DFT results

crystal & symmetry & system & functional & calculated min. direct gap [eV] & expt. \\
\hline
Li$_{2}$TaSbO$_{6}$ & R-3, rhombohedral & - & DFT (r2SCAN) & 3.836 & - \\
titania & P2$_{1}$/c, monoclinic & keeping the HfO$_{2}$ lattice & DFT (PBEsol) & 2.577 & unstrained TiO2 (anatase, I41/amd): smallest direct gap = 3.5 eV \\
HfSnTe4 & I-4 & - & PBE0@PBE & 1.873 & - \\
cubic BTO & Pm-3m, cubic & - & GW (G0W0@PBE) & 3.296 & band gap = 3.41 eV (thermal gap from high-temperature equilibrium conductivity (above 600 C), conductivity minimum vs PO2) \\
Ge$_{2}$OF$_{2}$ & C2/m, monoclinic & -1% equibiaxial strain in (001) & mBJ & 4.054 & - \\
AuAlMo$_{2}$O$_{8}$ & P2, monoclinic & - & HSE06@PBE & 1.610 & - \\
monoclinic zirconium dioxide & P2$_{1}$/c, monoclinic & - & PBE0 & 6.064 & smallest direct gap = 5.3 eV (monoclinic, electron energy loss spectroscopy) \\
InGaAlAs3 & P3m1 & - & PBE0 & 1.664 & - \\
TiPtSi & F-43m & -1% uniaxial strain along [001] & B3LYP & 2.941 & - \\
BP & - & sheet & DFT (PBEsol) & 0.861 & - \\
WN2 & Fd-3m & +3% uniaxial strain along [001] & DFT (PBEsol) & 0.628 & - \\
HfSiO4 & P-4m2 & - & B3LYP & 4.209 & - \\
In$_{2}$GaAlN$_{4}$ & Pm, monoclinic & - & PBE0@PBE & 2.386 & - \\
NaZnHBr$_{2}$ & Pmmm, orthorhombic & at a pressure of 15 GPa & DFT (PBE) & 2.400 & - \\
Zn$_{2}$HfSnO$_{6}$ & R3, rhombohedral & +1.5% shear, axes [0001] and [11-20] & HSE06@PBE & 4.275 & - \\
KLaTi$_{2}$O$_{6}$ & I-42m, tetragonal & - & PBE0 & 4.198 & - \\
InGa$_{4}$AlP$_{6}$ & P3m1, trigonal & - & r2SCANh & 1.938 & - \\
WMoSe4 & P-6m2 & - & GW (G0W0@PBE) & 1.871 & WMoSe4 (alloy, P63/mmc): smallest direct gap = 1.6 eV (80 K, reflectance) \\
α-PbO & P4/nmm & - & GW (G0W0@PBE) & 2.302 & smallest direct gap = 2.84 eV (300 K, optical absorption) \\
PZO & Amm2, orthorhombic & -1.5% equibiaxial strain in (100) & DFT (r2SCAN) & 3.275 & - \\
lanthana & P-4m2, tetragonal & - & DFT (PBEsol) & 2.207 & La2O3 (C-form, Ia-3): optical gap = 5.6 eV (film, onset of strong absorption, UV absorption edge) \\
lanthanum yttrium oxide & P3m1, trigonal & - & DFT (PBEsol) & 4.340 & - \\
aluminum nitride & - & keeping the GaN lattice & HSEsol & 4.805 & unstrained AlN (wurtzite, P63mc): band gap = 6.2 eV (300 K, direct) \\
cesium sodium indium chloride & Fm-3m, cubic & - & rVV10 & 3.068 & optical gap = 4.9 eV (powder, UV-vis absorption) \\
ZnHgSSe & Pmm2 & +3% biaxial strain in the (001) plane & hybrid DFT (HSE06) & 1.108 & - \\
MgCdGa2Al2O8 & Imm2 & - & HSE06@PBE & 4.483 & - \\
HgCd$_{3}$S$_{4}$ & P3m1, trigonal & - & HSE06@PBE & 1.397 & - \\
Sr2CP2Cl2 & C2/m & - & PBE0@PBE & 3.074 & - \\
ZnSnO$_{2}$ & Imma, orthorhombic & at a pressure of 4 GPa & HSE06@PBE & 2.140 & - \\
SbBN$_{2}$ & P-3m1, trigonal & +3% uniaxial strain parallel to [0001] & DFT-LDA & 2.251 & - \\
BaSrMg$_{4}$Bi$_{4}$ & P-3m1, trigonal & -1.2% uniaxial strain parallel to [1-100] & DFT (PBEsol) & 0.364 & - \\
BiSbSe$_{3}$ & - & two-dimensional structure, strained +2.4% along both in-plane axes & HSE03 & 1.299 & - \\